| Compound | Symmetry | Case | Functional | Remark | Result | observed |
|---|---|---|---|---|---|---|
| Sr10As2Se7 | P-1 | - | r2SCAN | - | bulk modulus 41 GPa | - |
| AuZn16Ge8Si8As31 | P1 | - | r²SCANh | - | theoretical band gap with spin-orbit coupling 1.13 eV; density 5.17 g/cm³; energy above competing phases 18 meV/atom | - |
| RbGdIn8Ga2Te12 | C2 | - | r²SCAN+rVV10 | the magnetic order is undecided | net moment 0.29 μB per atom | - |
| BaAg2SiS4 | I-42m | - | r2SCAN | - | energy of formation -1.07 eV per atom | - |
| Ti7WN8(100) surface | Fm-3m | - | BEEF-vdW, on RPBE's structures | - | adsorption energy of H by BEEF-vdW -0.58 eV; adsorption energy of N by BEEF-vdW -0.42 eV; adsorption energy of H less that of N by BEEF-vdW -0.16 eV | - |
| Fe5Pd7 | C2/m | - | r2SCAN | - | elongation of the equilibrium shape 1.04; flatness of the equilibrium shape 1.04; share of the equilibrium shape on its main form of face 32 %; mean surface energy of the equilibrium shape 1.68 J/m²; formation energy of a 5 nm particle 0.081 eV per atom; sphericity of the equilibrium shape 0.93 | - |
| TlLuO2 | R-3m | - | r2SCAN | - | density 10.59 g/cm³; energy above competing phases 104 meV/atom; cohesive energy 5.58 eV/atom | - |
| Ta2SiTe4 | P2_1/c | - | QSGW | - | theoretical band gap 0.24 eV | - |
| monoclinic Cu2GeS3 | - | - | HSE06 | - | energy of formation -0.43 eV per atom | formation enthalpy = -213.7 kJ/mol (298 K, EMF) |
| CdAl3Sb3Se | R3m | - | r2SCAN | - | shear modulus 26 GPa; Young's modulus 68 GPa | - |
| Ni6Cu3Ga2Si | P-3m1 | - | r2SCAN | - | energy of formation -0.27 eV per atom | - |
| NbMo7 | P4/mmm | (111) surface | r2SCAN | - | work function 4.11 eV | - |
| MoO3 | P2_12_12_1 | - | r2SCAN | - | density 3.50 g/cm³; energy above competing phases 19 meV/atom; cohesive energy 5.59 eV/atom | MoO3 (Pnma): density = 4.69 g/cm³ (298 K); MoO3 (orthorhombic, Pnma): cohesive energy = 2136 kJ/mol (atomization energy at 0 K) |
| TlBO2 | R-3 | - | r2SCAN | - | volume 16.6 Å³ per atom | TlBO2 (P41): volume = 15.91 Å³/atom (diffraction) |
| TiSi2O6 | P4_32_12 | - | r2SCAN | - | bulk modulus 7 GPa | - |
| cubic Rb3Sb | Fm-3m | - | r2SCAN | - | electronic permittivity by r2SCAN 5.89 | - |
| LiSr2TaO5 | Imma | - | HSEsol | - | volume 13.2 Å³ per atom | - |
| TaNbIr | Cmm2 | - | r2SCAN | - | bulk modulus 262 GPa | - |
| Lu2Se3 | P-1 | - | r2SCAN | - | volume 27.1 Å³ per atom | - |
| LaCuO3 | Pm-3m | - | r²SCAN+U+rVV10 | - | energy of formation -2.27 eV per atom | - |
| ZrTi2O6 | P1 | - | r2SCAN | - | depth of the self-trapped hole's level 1.46 eV; hole self-trapping energy 0.48 eV; depth of the level of a hole self-trapped on O 1.46 eV | - |
| TaC | P6_3/mmc | - | r2SCAN | - | density 14.44 g/cm³; energy above competing phases 18 meV/atom; cohesive energy 8.45 eV/atom; states at Fermi level 0.33 per eV per atom | TaC (Fm-3m): density = 14.48 g/cm³ (theoretical density); TaC (NaCl type, Fm-3m): cohesive energy = 8.46 eV per atom |
| LiTaNb2 | Cmme | - | r2SCAN | - | bulk modulus 83 GPa | - |
| rhombohedral Ca3SiO5 | R3m | - | an estimate of Ce³⁺'s light (r²SCAN+U ΔSCF and a learned potential's force constants, scaled to measurement) | - | estimated energy of Ce³⁺'s 5d-4f emission 2.53 eV | - |